According to PBEsol, MnCo₂Sn in Fm3̄m has a volume of 12.8 A^3/atom. In the lab, it shows a volume of 13.57 Å³/atom (diffraction).
According to SevenNet-l3i5 (machine-learned potential), PrCuO3 in R-3c has a volume of 11.6 A^3/atom.
According to r2SCANh, CeSnO₄ in P4/mmm (superlattice with 1/1 periodicity) has a volume of 12.1 A^3/atom.
According to PBEsol, tetragonal germanium monophosphide in I4mm has a N(E) within ~0.4 eV of EF of 0.212 states/eV per atom.
According to PBEsol, CoPtNi in P-6m2 has a volume of 12.2 A^3/atom.
According to r2SCAN, BaSrMgZnSi₂ in Pmm2 (superlattice with 1/1 periodicity) has a Zn–neighbour distance averaged over the 4 closest atoms of 2.722 Å.
According to HSE06, Ca₄Zn₂Al in R3̄m has a theoretical band gap Eg of 0.00 eV.
At the HLE16 level, AgGa3AsPSe2 in Pmm2 (1 + 1 superlattice) shows a harmonic mean of the directional hole effective masses of 0.370 m_0.
According to PBEsol, Ba₂PtCuBiSb in P6̄m2 (superlattice with 1/1 periodicity) has a N(E) within ~0.4 eV of EF of 0.470 states/eV per atom.
At the r2SCAN+SOC level, Cr3Si-type trimolybdenum silicide shows a volume of 14.6 A^3/atom. In the lab, it shows a volume of 14.64 Å³/atom (diffraction).
According to r2SCAN, LaYC₄ in P4/mmm (superlattice with 1/1 periodicity) has a theoretical band gap Eg of 0.00 eV.
At the TPSS level, NbMoC₂ in P6₃/mmc shows a N(E) within ~0.4 eV of EF of 0.763 states/eV per atom.
At the MEAM (force field) level, Mn₃Co in P6̄m2 shows a modulus of rigidity (Hill average) of 44.63 GPa, an aggregate Young's modulus Y (VRH) of 122.0 GPa, an elastic constant C11 of 225.7 GPa, an elastic constant C12 of 126.3 GPa, an elastic constant C13 of 109.7 GPa and an elastic constant C33 of 233.9 GPa.
At the PBEsol level, LaPtGe₂ in Cmcm shows a volume of 20.6 A^3/atom.
According to PET-OMat-S (machine-learned potential), NbTiMoCo in P4mm has a ΔHf of -0.15 eV/atom.
According to LDA, Pt₂B in Pnnm has a N(E) within ~0.4 eV of EF of 0.321 states/eV per atom.